Calculated properties

At the DFT (r2SCAN) level, Heusler Rh$_2$MnGe (space group Fm$\bar{3}$m, cubic) shows a net spin moment of 1.25 μ_B/atom. In experiments on it, the saturation moment per atom is 1.155 μB (saturation magnetisation).
According to DFT (r2SCAN), Sc$_6$Co$_8$Ir$_8$Si$_7$ (111) (space group Fm$\bar{3}$m, cubic) has a surface formation energy of 1.99 J m-2.
According to DFT (r2SCAN), InZrN (space group P3m1, trigonal) has a net spin moment of 0.00 μ_B/atom.
At the DFT (r2SCAN) level, Cu$_{12}$GeV$_4$S$_{16}$ (02$\bar{2}$1) (space group R3m, rhombohedral) shows a surface formation energy of 0.38 J m-2.
At the r2SCAN+U level, Mn$_2$MoO$_6$ (space group P4$_2$/mnm, tetragonal) shows a crystallographic density D$_x$ of 5.21 g cm⁻³ and a ΔE vs. competing phases of 42 meV atom⁻¹.
At the DFT-PBEsol level, Nb5As4 (space group I4/m) shows a theoretical bandgap of 0.00 eV.
At the r2SCAN+U level, BaTi2O4 (space group Amm2) shows a formation energy from the elements of -3.15 eV atom⁻¹.
According to r2SCAN+DMFT at 600 K with a fixed double counting, paramagnetic, Fe$_4$GeSi$_4$ (space group P4mm, tetragonal) (double counting: fixed, bands: r2scan, kelvin: 600) has an energy gap from paramagnetic DMFT of 0.0 eV, a m*/m$_{DFT}$ from DMFT of 1.32, a Sommerfeld coefficient γ per formula unit from DMFT of 4.3 mJ/(mol K²), a DMFT long-time local moment along one axis in the paramagnetic state, maximum over sites of 0.20 μ_B and a largest instantaneous local magnetic moment along one axis from DMFT of 1.58 μ_B.
At the r2SCAN+rVV10 level, Fe$_2$ScSbS$_5$ (space group P2$_1$/m, monoclinic) shows a cell volume per atom of 21.4 A^3/atom.
According to DFT (r2SCAN), Ti$_2$W$_{13}$Mn (space group R$\bar{3}$m, rhombohedral) has a theoretical bandgap of 0.00 eV.
According to DFT (r2SCAN), La$_2$NbO$_4$ (space group Cm, monoclinic) has a crystallographic density D$_x$ of 6.62 g cm⁻³, a ΔE vs. competing phases of 94 meV atom⁻¹, a cohesive energy of 6.87 eV atom⁻¹ and a N(E$_F$) of 0.09 per eV per atom.
At the DFT (r2SCAN) level, Pd$_2$C (space group C2/m, monoclinic) shows a formation energy from the elements of 0.08 eV atom⁻¹.
According to hybrid DFT (HSE06), NaMnP (space group R$\bar{3}$m, rhombohedral) has a theoretical bandgap of 1.30 eV.
According to r2SCAN+rVV10, chalcopyrite ZnSnSb$_2$ (100) has a surface formation energy of 0.69 J m-2.
According to r2SCAN+rVV10, Ni$_2$Cr$_2$Se$_5$ (space group C2/m, monoclinic) has a formation energy from the elements of -0.61 eV atom⁻¹.
At the DFT (r2SCAN) level, VRh$_2$Pt (space group P4/mmm, tetragonal) shows a modulus of elasticity in shear of 153 GPa and an elastic modulus of 385 GPa.
According to DFT (r2SCAN), ScZn$_3$ (space group R$\bar{3}$m, rhombohedral) (treated as non-magnetic) has a formation energy from the elements of -0.34 eV atom⁻¹.
At the DFT (r2SCAN) level, BaAl$_2$O$_3$(TeO$_3$) (space group P$\bar{1}$, triclinic) shows a formation energy from the elements of -2.65 eV atom⁻¹.
At the r2SCAN+U level, LiMn$_2$O$_4$ (space group Imma, orthorhombic) shows a (V$_{filled}$ − V$_{empty}$)/V$_{empty}$ for Li insertion of 7.3 %, an average voltage for full Li extraction of 3.89 V, an average lithium binding energy of 3.89 eV, an energy of the fully Li-extracted structure relative to competing phases of 67 meV atom⁻¹ and a largest strain induced by complete lithium deinsertion of 7.4 %.
According to r2SCANh, GaRhSb2O8 (space group Imm2) has a theoretical E$_g$^dir of 2.08 eV, a crystallographic density D$_x$ of 6.94 g cm⁻³ and a ΔE vs. competing phases of 3 meV atom⁻¹.
According to r2SCAN+U, Mg4NiMn3O8 (space group C222) has a formation energy from the elements of -2.39 eV atom⁻¹.
According to r2SCAN+U, CaMnTi2O6 (space group P42mc) has a modulus of elasticity in shear of 104 GPa and an elastic modulus of 262 GPa.
At the r2SCAN+rVV10 level, AcBN$_2$ (space group P$\bar{1}$, triclinic) shows a bulk modulus B$_0$ of 122 GPa.
According to r2SCAN+rVV10, NbTeF$_2$ (space group C2/m, monoclinic) has a formation energy from the elements of -2.08 eV atom⁻¹.